Calculated properties

rev-vdW-DF2 run on GeSSnTe (space group R3m), sheared by +2.25% between the [11̄00] and [0001] axes (remark: doubtful: the gap is so narrow that the bands may be inverted) finished: hole mass (harmonic mean over directions) = 0.113 m_e
SCAN run on GaN₄Y₃ (space group R3̄m) (remark: doubtful: it includes the strain energy of another functional's geometry) finished: energy of formation = -1.49 eV per atom
DFT-PBEsol run on CdHg₂SeTe₂ (space group I4̄m2), same cell size and shape as Hg₂ZnSeTe₂ finished: calculated band gap = 0.00 eV
DFT-PBE run on GaGdO₃ (space group C2/m) finished: volume = 13.4 Å³ per atom
DFT (r2SCAN) run on Ba₂LaNbO₆ (space group C2/m), biaxially strained by -0.8% in the (010) plane finished: mean electron mass = 0.81 electron masses
MACE-MPA-0 (machine-learned potential) run on Al3V3N8 (space group P-6) finished: lowest optical phonon at the zone centre (negative if imaginary) = 89.69 cm⁻¹
DFT-PBE run on GaIn₂N₄Sc (space group Cmmm), biaxially strained by +1.2% in the (001) plane finished: energy relative to the unstrained cell = 2.648 meV/atom, mean in-plane stress, positive in tension = 2.967 GPa
DFT-PBE run on MgSn2O3 (space group P4/nmm) (remark: doubtful: it includes the strain energy of another functional's geometry) finished: energy of formation = -1.59 eV per atom
DFT-PBE run on HfMgO₈Ta₂ (space group P2) finished: mean electron mass = 1.25 electron masses
DFT (LDA) run on CoPt (space group C2/m) finished: density of states within about 0.2 eV of the Fermi level = 1.009 states/eV per atom, mean Fermi velocity = 3.143 10⁵ m/s, spin polarisation near the Fermi level = -64.59 %, largest spin moment on one atom = 1.939 μB [experiment: CoPt (P4/mmm): ordered moment 1.7 μB (powder, for Co, neutron diffraction)]
PET-OMat-S (machine-learned potential) run on BeS2 (space group Cccm), +4.5% biaxial strain in the (001) plane finished: energy relative to the unstrained cell = 27.61 meV/atom, mean in-plane stress, positive in tension = 4.250 GPa
DFT-PBEsol run on NbRuSi (space group F4̄3m), same cell size and shape as VRuSi finished: density of states within about 0.2 eV of the Fermi level = 1.029 states/eV per atom, mean Fermi velocity = 3.686 10⁵ m/s, Drude plasma energy (mean over directions) = 5.407 eV, resistivity times mean free path, ρλ (mean over directions) = 6.875 10⁻¹⁶ Ω m²
PBE+U run on FeNi₂O₄ (space group Fd3̄m) finished: largest spin moment on one atom = 4.180 μB
DFT (r2SCAN) run on HfN₆Zr₅ (space group C2/m) (remark: doubtful: it includes the strain energy of another functional's geometry) finished: energy of formation = -2.00 eV per atom
DFT-PBE run on LuO₃Y (space group R3̄c) finished: hole mass (harmonic mean over directions) = 0.783 m_e
PET-OMAD-S (machine-learned potential) run on InPbTi₆ (space group P6̄m2) finished: volume = 17.7 Å³ per atom